Calculated properties

PET-MAD-S 1.6 (machine-learned potential) predicts that Au2Cd3 (R-3m) (remark: doubtful: it relaxed to a cell whose proportions differ from the given one's by over 8%; without LO-TO splitting) has a highest optical phonon frequency at Γ of 155 cm-1. r2SCAN gives Na2TeF6 (P-31m) (remark: without LO-TO splitting) a highest optical phonon frequency at Γ of 520 cm-1. PBEsol predicts that V3C2N (Immm) (+1.5% (001) biaxial strain, out-of-plane dimension fixed) (remark: without LO-TO splitting) has a highest optical phonon frequency at Γ of 677 cm-1. In experiments on unstrained InS (Pnnm), the highest zone-centre phonon is 317.6 cm⁻¹ (single crystal, 300 K, Raman scattering). rVV10 predicts that InS (R-3m) (+4.5% [11-20]/[0001] shear strain) (remark: without LO-TO splitting) has a highest optical phonon frequency at Γ of 277 cm-1.